Q: What does r²SCAN+SOC give for the (11-20) surface of FrCrSe2 [R-3m] (3.9 Å film)?
A: The surface energy γ is 0.19 J/m2.

Task: estimate the r2SCAN meta-GGA result for InRh$_{2}$Sn [I4/mmm].
Answer: density of states N(E) averaged over approximately E$_{F}$ ± 0.2 eV 0.478 states/eV per atom and average Fermi velocity 5.346 10⁵ m/s

Task: estimate the MS1 result for Se substituting for N in delta-WN [P-6m2] (1 in 18) (remark: doubtful: it includes the strain energy of another functional's geometry).
Answer: energy of substitution 3.88 eV

Q: What does mTASK give for the Si$_\text{P}$ defect in In$_{3}$O$_{8}$P$_{2}$ [I$\bar{4}$3d] (1 out of 8)?
A: The net spin magnetisation per cell is 1 μB and the maximum spin magnetic moment on a single atom is 0.065 μB.

Task: estimate the rVV10 result for a neutral Pt vacancy in Hf3PtSe8 [P-3m1] (48-atom cell).
Answer: density of states N(E) averaged over approximately E$_{F}$ ± 0.4 eV 0.294 states/eV per atom

Task: estimate the HSE06+D3(BJ) result for a two-dimensional (2D) nanosheet of BrDyS [Pmmn] (number of layers: 1) (remark: doubtful: this k-mesh is coarse for a metal).
Answer: ionization potential (IP) 7.43 eV

Task: estimate the HSE06 hybrid DFT result for Hg substituting for Sb (site 3 of 4) in Ge2Sb4SeTe7 [Pm] (1 in 8).
Answer: calculated largest energy gap near the Fermi level 0.420 eV and calculated energy of the lowest unoccupied state relative to the highest occupied state 0.000 eV

Task: estimate the MACE-MPA-0 (machine-learned potential) result for Pb substituting for Ag in HfCo4Ag [F-43m] (1 in 4).
Answer: energy of substitution 0.58 eV

Q: What does r2SCAN meta-GGA give for Al substituting for Sn in AgCu4Sn [F-43m] (1 in 4)?
A: The lattice parameter along the a axis is 6.943 Å, the ⟨d$_{NN}$⟩ (dopant site, 16-fold coordination) is 2.868 Å and the relative variation of the volume per atom is -1.451 %.

Task: estimate the HSE06 hybrid DFT result for the In$_\text{Sn}$ defect (site 3 of 4) in ordered Sn$_{0.5}$Ge$_{0.5}$Te [Cm] (1 out of 12) (remark: doubtful: it includes the strain energy of another functional's geometry).
Answer: energy of substitution 0.05 eV

In experiments on Sr2YTaO6 (P21/c), the optical gap is 4.7 eV (at room temperature, from the onset of optical absorption).
Task: estimate the HSE06 hybrid DFT result for double perovskite strontium yttrium tantalate.
Answer: calculated minimum vertical band gap 5.550 eV

Q: What does optB88-vdW give for the Se$_\text{Te}$ defect (5-fold site) in CoTaTe$_{2}$ [P2$_{1}$/c] (1 out of 16)?
A: The density of states N(E) averaged over approximately E$_{F}$ ± 0.4 eV is 0.710 states/eV per atom.

Q: What does r2SCAN meta-GGA give for Ag6Au2Al [Immm]?
A: The bulk modulus K is 117 GPa.

Q: What does GGA-PBEsol give for AuTa$_{8}$ [I4/mmm]?
A: The elastic tensor component C$_{33}$ is 283.6 GPa, the elastic tensor component C$_{44}$ is 89.24 GPa, the Poisson's ratio (Hill) is 0.341, the longitudinal sound velocity v$_{l}$ (polycrystalline) is 4.250 km/s, the polycrystalline shear wave velocity is 2.086 km/s and the Θ$_{D}$ (elastic) is 268.4 K.

Task: estimate the AM05 result for the (110) surface plane of AuPt$_{3}$ [Pmmm] (11.4 Å thick film) (remark: doubtful: it includes the strain energy of another functional's geometry).
Answer: surface energy γ 1.87 J/m2

Task: estimate the r2SCAN meta-GGA result for As$_{16}$AuCa$_{8}$Mg$_{4}$Pd$_{11}$ [I$\bar{4}$m2].
Answer: density of states N(E) averaged over approximately E$_{F}$ ± 0.4 eV 0.343 states/eV per atom